Benchmark for C4H6O2S4 (P-1)

Volume
- calculated, r2SCAN+rVV10: 12.59 Å³/atom
- measured: 13.15 Å³/atom (123 K, diffraction)